sphalerite zinc telluride, under uniaxial strain of -0.8% in the [111] direction by bond-order (force field) → atomic volume 27.3 Å³/atom [observed: unstrained ZnTe (F-43m): volume = 28.08 Å³/atom (diffraction)]
In1 Pd1 Pt1 (C2/m, No. 12) by optPBE-vdW → D(E) averaged from about 0.2 eV below to about 0.2 eV above EF 0.335 states/eV per atom